Calculated properties

## Ni₄MgO₈ in R-3m, temperature: 300
r2SCAN+U results
remark: without scattering by spins
lattice thermal conductivity in its best direction at 300 K by the Boltzmann equation in r2SCAN+U: 39.44 W/(m K)
mean lattice thermal conductivity with one isotope of each element at 300 K by the Boltzmann equation in r2SCAN+U: 32.53 W/(m K)
lattice thermal conductivity along a at 300 K by the Boltzmann equation in r2SCAN+U: 39.44 W/(m K)
lattice thermal conductivity along b at 300 K by the Boltzmann equation in r2SCAN+U: 39.44 W/(m K)
lattice thermal conductivity along c at 300 K by the Boltzmann equation in r2SCAN+U: 15.06 W/(m K)

## Fe₆Ge₅(0 2 1) in C2/m
r2SCAN results
surface energy: 1.19 J/m2

## RhSnS in P21/c, (010) surface
r2SCAN results
surface energy: 1.10 J/m2

## Ba₂S₃ in I4₁md
r2SCAN results
formation energy: -1.93 eV/atom

## GaCa₂Ge in Amm2
r2SCAN results
bulk modulus: 47 GPa

## Sc3AlO in Pm-3m, pH: 7
a Pourbaix diagram (r2SCAN, with tabulated energies of ions and oxides) results
driving force to decompose in water at pH 7 and 1.23 V: 5.77 eV per atom
share of its atoms other than O and H that dissolve or leave as gas at pH 7 and 1.23 V: 0.00 %
volume of the solids with oxygen that it turns into at pH 7 and 1.23 V, over its own: 1.6

## ordered Hf₀.₇₅Zr₀.₂₅C in Pm-3m
PBEsol results
magnetic moment: 0.00 μB/atom

## Ni₃Pr₄C₅(2 0 1) in C2/m, spin polarisation off
r2SCAN results
surface energy: 1.21 J/m2

## barium dititanate in C2
HSE06 results
formation energy: -3.24 eV/atom

## Pd₅Sr in P6/mmm
r2SCAN results
London penetration depth without defects in r2SCAN, with any correction for spin-orbit coupling: 50 nm
coherence length without defects in r2SCAN, with any correction for spin-orbit coupling: 3804 nm
product of λ and the phonons' mean square energy: 62.6 meV²
logarithmic mean energy of the phonons that couple in r2SCAN, with any correction for spin-orbit coupling: 10.5 meV

## Cu₅Zr in F-43m
PBEsol results
formation energy: -0.14 eV/atom

## CuBiP₂Te₆ in R-3
r2SCAN+rVV10 results
magnetic moment: 0.00 μB/atom

## AlMgAgTe₃ in Cm
r2SCAN+rVV10 results
volume: 31.3 Å³/atom

## Rh₅LaAs₂ in Immm
r2SCAN results
resistivity at 300 K of a square wire 8 nm wide in r2SCAN, with any correction for spin-orbit coupling: 40.3 μΩ cm
Drude lifetime of the electrons at 300 K in r2SCAN, with any correction for spin-orbit coupling: 10.6 fs
phonon-limited resistivity at 77 K by Ziman's formula in r2SCAN, with any correction for spin-orbit coupling: 6.59 μΩ cm
plasma energy in r2SCAN: 3.54 eV
rise of the phonon-limited resistivity with temperature at 300 K in r2SCAN, with any correction for spin-orbit coupling: 0.354 % per K
ratio of the highest to the lowest resistivity by direction in r2SCAN, with any correction for spin-orbit coupling: 2.14

## In₂La₄O(1 0 1) in I4/mmm
PBEsol results
remark: perhaps lowered by a distortion
surface energy: 0.85 J/m2

## La₅Si₃O₁₃(0001) in P6₃/m
r2SCAN results
surface energy: 0.75 J/m2